Computed values

We ran HSE06 hybrid DFT on lithium radium lead selenide (Li₂RaPbSe₄) [I4̄2m, #121] and found that its calculated direct gap Eg,dir is 1.715 eV and its directionally averaged hole effective mass (harmonic mean) is 0.793 m0.
When potassium scandium oxide (KScO₂) [P6₃/mmc, #194] is calculated with GGA-PBEsol (remark: without LO-TO splitting), the ω_max(Γ) is 596 cm⁻¹.
When TiSnPtS6 [R3] (at 2 GPa) is calculated with rev-vdW-DF2, the calculated direct gap Eg,dir is 0.588 eV.
When CaSnO3 [Cmcm] (-2% uniaxial strain along [100]) is calculated with BLYP, the calculated energy gap is 2.89 eV. In experiments on unstrained CaSnO3 (Pnma), the optical gap is 4.44 eV (at an unstated temperature).
When LiIn2BiI6 [R3] is calculated with HSE06 hybrid DFT, the volume per atom is 46.8 Å3/atom.
When W4NbC5 [Amm2] is calculated with GGA-PBEsol, the formation enthalpy is -0.23 eV atom⁻¹.
We ran PET-MAD-S 1.6 (machine-learned potential) on CsBrF₂ [R3̄m, #166] (remark: doubtful: it relaxed to a cell whose proportions differ from the given one's by over 8%) and found that its volume per atom is 30.7 Å3/atom.
We ran SevenNet-l3i5 (machine-learned potential) on intermetallic CoPt₂Ni [P4/mmm, #123] and found that its lowest ω_opt(Γ) (< 0 if imaginary) is 97.87 cm⁻¹.
We ran MACE-MPA-0 (machine-learned potential) on In4AuSb2As3 [Imm2] and found that its transverse sound velocity vt of the polycrystalline aggregate is 1.683 km s⁻¹ and its Debye characteristic temperature from elastic data is 179.1 K.
We ran PET-OMat-S (machine-learned potential) on V2CrW3Pt6 [C2/m] (remark: not the ground state) and found that its Debye characteristic temperature from elastic data is 369.9 K.
When hafnium gallium carbide (Hf₂GaC) [R3̄m, #166] is calculated with GGA-PBEsol, the near-Fermi-level density of states (DOS, window half-width ≈ 0.2 eV) is 0.272 states/eV per atom, the Fermi velocity averaged over the Fermi surface is 6.126 10⁵ m/s, the Voigt–Reuss–Hill shear modulus is 97.42 GPa, the Hill Young's modulus EH is 239.5 GPa, the free-carrier plasma energy averaged over all directions is 4.400 eV and the in-plane Drude plasma frequency is 5.032 eV.
We ran GGA-PBEsol on lanthanum yttrium oxide (LaYO₂) [R3̄m, #166] and found that its Voigt–Reuss–Hill shear modulus is 43.06 GPa, its Hill Young's modulus EH is 113.2 GPa, its elastic tensor component C11 is 149.2 GPa, its elastic tensor component C12 is 62.53 GPa, its elastic tensor component C13 is 71.81 GPa and its elastic tensor component C33 is 222.2 GPa.
When Ti5NbAl2C4 [P3m1] is calculated with MS-B86bl, the formation enthalpy is -0.80 eV atom⁻¹.
When intermetallic BaPdCuGa [R3m, #160] (-1.5% equibiaxial strain in (0001)) is calculated with r2SCAN meta-GGA, the out-of-plane strain normal to (0001) is 0.975 %.
When Hg₂SSe [I4̄2d, #122] is calculated with PET-OMAD-S (machine-learned potential), the elastic tensor component C44 is 22.11 GPa, the VRH Poisson's ratio is 0.380, the polycrystalline longitudinal sound velocity is 3.035 km s⁻¹, the transverse sound velocity vt of the polycrystalline aggregate is 1.336 km s⁻¹ and the Debye characteristic temperature from elastic data is 149.6 K.
We ran GGA-PBEsol on intermetallic WMnRuAl [F4̄3m, #216] and found that its volume per atom is 13.2 Å3/atom.
We ran r2SCAN meta-GGA on NaCuMgSnSe₄ [I4̄, #82] (remark: without LO-TO splitting) and found that its ω_max(Γ) is 286 cm⁻¹.
When gallium aluminum arsenide (Ga₂AlAs₃) [I4̄m2, #119] (at 0.5 GPa) is calculated with HSE06 hybrid DFT, the calculated direct gap Eg,dir is 1.817 eV.
When MoWV4 [F-43m] is calculated with HISS, the volume per atom is 13.7 Å3/atom.
We ran HSE03 on Cu₂CdSnSe₃S [Cm, #8] and found that its volume per atom is 24.0 Å3/atom.
We ran PET-OMAD-S (machine-learned potential) on intermetallic AgAu₃In₈ [Pm3̄m, #221] and found that its transverse sound velocity vt of the polycrystalline aggregate is 1.197 km s⁻¹ and its Debye characteristic temperature from elastic data is 141.1 K.
We ran r2SCAN+D3(BJ) on CsLiSnBr4Cl2 [C2] and found that its formation enthalpy is -1.55 eV atom⁻¹.
When CeScSi [I4/mmm] (-3% biaxial strain in the (001) plane) is calculated with GGA-PBEsol, the lattice parameter a is 4.049 Å, the c-axis length is 15.86 Å, the calculated density is 5.443 g/cm3, the mean nearest-neighbour (NN) spacing is 2.876 Å, the shortest Si–X distance (X in the first shell) is 2.806 Å and the maximum distance from Si to its first-shell neighbors is 3.095 Å. When unstrained CeScSi (I4/mmm) is measured, a = 4.3, c = 15.8 Å (single crystal, single-crystal X-ray photographs).
When LuSeH [P6̄m2, #187] is calculated with r2SCAN+D4, the max. Γ phonon freq. (computed cell) is 1115 cm⁻¹.
We ran rVV10 on intermetallic Au₇Sn [Fm3̄m, #225] and found that its near-Fermi-level density of states (DOS, window half-width ≈ 0.2 eV) is 0.316 states/eV per atom.
We ran LDA+SOC on zirconium silver silicide (ZrAgSi) [P6̄m2, #187] and found that its near-Fermi-level density of states (DOS, window half-width ≈ 0.2 eV) is 0.527 states/eV per atom and its Fermi velocity averaged over the Fermi surface is 2.781 10⁵ m/s.
We ran GGA-PBEsol on W5Au [Cmmm] (on the lattice of Ta5Au) (remark: without LO-TO splitting) and found that its ω_max(Γ) is 164 cm⁻¹.
When scandium gallium nitride (Sc₂GaN₃) [Immm, #71] is calculated with r2SCAN meta-GGA, the Debye characteristic temperature from elastic data is 755.1 K.
When intermetallic VAu₅ [P2/m, #10] is calculated with PBEsol+SOC, the net magnetization is 0.00 Bohr magnetons per atom.
When manganese vanadium sulfide (MnV₂S₄) [P1̄, #2] is calculated with SevenNet-0 (machine-learned potential) (remark: not the ground state), the volume per atom is 15.3 Å3/atom.
When Fr4Na4Te3Se [I4mm] is calculated with PET-MAD-S 1.6 (machine-learned potential), the volume per atom is 39.8 Å3/atom.
We ran HSE06 hybrid DFT on Ca3BrCl5 [Amm2] (remark: doubtful) and found that its directionally averaged hole effective mass (harmonic mean) is 2.362 m0.